Calculated properties

crystal	space group	system	functional	theoretical bandgap energy [eV]	experiment
As2BeP2Pb2Zn	P1, No. 1	-	HSE06	0.50	-
AgAu3C4N4S4	Pm, No. 6	-	r²SCAN	1.63	-
wurtzite GaP	P63mc	at 2 GPa	RS-DDH	2.15	GaP (P63mc): band gap 2.19 eV (nanostructure, film, 10 K, photoluminescence excitation)
Cd3ZnSe4	R3m	at 4 GPa	r²SCAN	1.22	-
α-quartz GeO2	P3121	-	DD-RSH-CAM	8.06	band gap 6.6 eV (hexagonal, quartz type)
IrMo2Nb	P42/mmc, No. 131	-	WC	0.00	-
cubic O2Zr	-	-	r²SCAN+D3(BJ)	3.91	band gap 5.8 eV (cubic fluorite, indirect)
Ag2BGaO4	I-4, No. 82	-0.75% (001) biaxial strain	N12-SX	2.03	-